Calculated properties

[r2SCAN] Cd2SrBr6 [P-62m]: volume per atom = 28.0 A^3/atom
[N12] Pb2HgZnTe4 [Pmm2, No. 25]: volume per atom = 38.9 A^3/atom
[HSE06] TaNbPt2Au8 [C2/m]: volume per atom = 17.0 A^3/atom
[PET-OMAD-S (machine-learned potential)] In2Al3As5 [I-4m2, No. 119]: volume per atom = 24.9 A^3/atom
[MACE-MPA-0+D3(BJ) (machine-learned potential)] γ-gallium monoselenide, uniaxially strained by +2.4% along [1-100]: volume per atom = 24.9 A^3/atom; vs expt.: unstrained GaSe (P63/mmc): volume = 24.24 Å³/atom (diffraction)
[rVV10] Si3H12GaN [R3m]: volume per atom = 11.8 A^3/atom
[LDA] ZrGeSb [P4/nmm, No. 129], uniaxially strained by -1% along [001]: volume per atom = 20.1 A^3/atom
[PBEsol] Ti3Mo [Cmmm]: volume per atom = 15.9 A^3/atom
[r2SCAN] Ca2Au [Cmce, No. 64]: volume per atom = 34.0 A^3/atom
[SevenNet-l3i5 (machine-learned potential)] LuPd2Ge2 [I4/mmm]: volume per atom = 18.3 A^3/atom
[PET-MAD-S 1.6+D3(BJ) (machine-learned potential)] CaZnAs [C2/m, No. 12]: volume per atom = 22.2 A^3/atom
[SevenNet-l3i5 (machine-learned potential)] NaOsF6 [R-3m, No. 166]: volume per atom = 14.4 A^3/atom
[PET-MAD-S 1.6 (machine-learned potential)] φ-AgIn2 [I4/mcm, No. 140], P = 1 GPa: volume per atom = 22.1 A^3/atom; vs expt.: AgIn2 (I4/mcm) at ambient pressure: volume = 22.17 Å³/atom (diffraction)
[PET-OMat-S (machine-learned potential)] Ni2AuZn [C2/m]: volume per atom = 13.2 A^3/atom
[PBEsol] PbCdSn2Se4 [P2/m, No. 10], uniaxially strained by -0.75% along [100]: volume per atom = 25.8 A^3/atom
[rVV10] TiSTe [P-6m2, No. 187]: volume per atom = 23.4 A^3/atom
[PET-MAD-S 1.6 (machine-learned potential)] 10H-SiC [P3m1], at 12 GPa: volume per atom = 9.8 A^3/atom; vs expt.: SiC (P3m1) at ambient pressure: volume = 10.34 Å³/atom (diffraction)
[PET-OMat-S+D3(BJ) (machine-learned potential)] BaMg2N2 [P-3m1, No. 164], P = 9 GPa: volume per atom = 14.4 A^3/atom
[HISS] TaRu3Ga2 [P4/mmm, No. 123]: volume per atom = 14.0 A^3/atom
[rVV10] H2Sn2SOI2 [Cm]: volume per atom = 24.8 A^3/atom
[LDA] ScCo2Pb [Fm-3m, No. 225]: volume per atom = 14.5 A^3/atom
[r2SCAN+SOC] Pb4SiGe5 [Cm, No. 8]: volume per atom = 29.1 A^3/atom
[r2SCAN] GaAlWO6 [P-31c, No. 163]: volume per atom = 9.9 A^3/atom
[r2SCANh] Cu2CoIrS4 [Pm] (remark: doubtful): volume per atom = 17.3 A^3/atom
[PBEsol] Ge11Si5 [P3m1, No. 156]: volume per atom = 21.8 A^3/atom
[r2SCAN-L] Pt3Al [Pm-3m], +0.8% biaxial strain in the (110) plane: volume per atom = 15.2 A^3/atom
[LDA] AlB2N3 [Cm, No. 8], P = 16 GPa: volume per atom = 7.7 A^3/atom
[r2SCAN+D4] Ba2Ag2Cd2S5 [C2/m, No. 12]: volume per atom = 24.2 A^3/atom
[r2SCAN-L] MgSc3O [Pm-3m, No. 221]: volume per atom = 17.9 A^3/atom
[GFN1-xTB (tight binding)] GeSi2N4 [Fd-3m, No. 227], P = 7.5 GPa: volume per atom = 9.2 A^3/atom
[LDA] Bi4Te4I3Cl [Cm, No. 8]: volume per atom = 35.3 A^3/atom
[r2SCAN] CaSnO3 [Cmcm]: volume per atom = 12.3 A^3/atom; vs expt.: CaSnO3 (Pm-3m): volume = 10.97 Å³/atom (diffraction)